Simulation summary

## Ti2GaGe3 (Amm2), +1.6% biaxial strain in the (001) plane
PET-OMAD-S (machine-learned potential) results
mean atomic volume: 15.9 Å³ per atom

## trigonal Mg5CaP4 (P-3m1), (0001) in-plane biaxial strain of +2.4%
GGA-PBEsol results
mean atomic volume: 20.8 Å³ per atom

## SrBr2 (Pnma)
GGA-PBEsol results
mean atomic volume: 33.8 Å³ per atom
expt.: volume 37.65 Å³/atom (diffraction)

## monoclinic Bi2BaO4 (C2/m), at 4.5 gigapascals
MACE-MPA-0+D3(BJ) (machine-learned potential) results
mean atomic volume: 17.5 Å³ per atom

## CaLa2Zn (P4/mmm)
OFR2 results
mean atomic volume: 32.5 Å³ per atom

## tetragonal Mn3HfP2 (I4mm)
r²SCAN results
mean atomic volume: 13.7 Å³ per atom

## orthorhombic dizinc stannate (Cmmm)
rigid-ion Morse (force field) results
mean atomic volume: 11.6 Å³ per atom

## Rb2Na2SeTe (P4mm)
r²SCAN results
mean atomic volume: 34.2 Å³ per atom

## monoclinic La6Sb3Se2S (C2/m), +1.5% axial strain in the [010] direction
HSE results
mean atomic volume: 31.6 Å³ per atom

## SnS (Pnma), +2.4% uniaxial strain along [001]
GGA-PBEsol results
mean atomic volume: 23.6 Å³ per atom
expt.: unstrained SnS (Pnma): volume 24.54 Å³/atom (diffraction)

## MoCr7 (I4/mmm)
HSE results
mean atomic volume: 11.7 Å³ per atom

## HfTi2VN4 (P3m1)
DFT-LDA results
mean atomic volume: 9.4 Å³ per atom

## tetragonal ScSbSe (P4/nmm)
HSE results
mean atomic volume: 23.9 Å³ per atom

## tetragonal Ni2TaSi2 (I4/mmm)
HSE results
mean atomic volume: 12.6 Å³ per atom

## rhombohedral Nb4Ti (R-3m)
GGA-PBEsol results
mean atomic volume: 17.3 Å³ per atom

## monoclinic PbZrSr2O6 (Pm)
r²SCAN+rVV10 results
mean atomic volume: 18.7 Å³ per atom